We ran HSE06+D3 on SrSeO₃ in Pnma, no. 62 and found that its calculated smallest valence-to-conduction band separation at the same k-point is 5.43 eV, its mass per unit volume is 4.82 g/cm³ and its ΔE vs. competing phases is -131 meV per atom.
We ran Boltzmann equation in r2SCAN on AlKTe₂ in I4/mcm, no. 140 and found that its ratio of coherence conductivity κ_c to total lattice thermal conductivity κ_L at 300 K (BTE with the r2SCAN functional) is 4.80 %, its κ_L anisotropy (max/min) at 300 K from the r²SCAN phonon BTE is 4.59, its 300 K lattice thermal conductivity (LTC) in the lowest-κ direction from r2SCAN Boltzmann transport calculations is 0.84 W/m-K, its r2SCAN BTE mode-averaged phonon linewidth normalized by frequency at 300 K is 1.96 %, its direction-averaged lattice contribution to the thermal conductivity at 300 K from Boltzmann transport theory at the r2SCAN level is 1.84 W/m-K and its average lattice thermal conductivity at 300 K for a grain size of 20 nm (r2SCAN) is 1.09 W/m-K.
We ran HSE06 on Cu2BeSnSe4 in I-4 and found that its formation enthalpy is -0.54 eV per atom.
When Nb₂Sr₆O₁₁ in P1, no. 1 is calculated with HSE06, the calculated smallest valence-to-conduction band separation at the same k-point is 5.19 eV, the calculated electronic band gap E_g with SOC included is 5.12 eV, the mass per unit volume is 5.05 g/cm³ and the ΔE vs. competing phases is 0 meV per atom.
When tetragonal HfSrO₃ in I4/mcm, no. 140 is calculated with HSE06, the calculated smallest valence-to-conduction band separation at the same k-point is 5.78 eV and the calculated electronic band gap E_g with SOC included is 5.64 eV. As measured, HfSrO3 (Pnma) has a band gap of 6.1 eV (film, spectroscopic ellipsometry). As measured, HfSrO3 (cubic perovskite, Pm-3m) has a band gap of 6.1 eV.
We ran r²SCAN on Hg2In2S in R-3m and found that its total magnetic moment per atom is 0.00 μB per atom.
We ran PBEsol on Ca3Ti2O7 in Cmc21 (compare: mixture) and found that its GGA-PBEsol atomic volume is 11.76 A^3/atom and its energy of formation ΔE_f (GGA-PBEsol) is -3.209 eV per atom. When it is measured, the formation enthalpy is -3950.5 kJ/mol (298 K).
When corundum-type Ta₂Mg₄O₉ is calculated with HSE06, the calculated smallest valence-to-conduction band separation at the same k-point is 6.03 eV, the calculated electronic band gap E_g with SOC included is 5.97 eV, the mass per unit volume is 6.20 g/cm³ and the ΔE vs. competing phases is -28 meV per atom.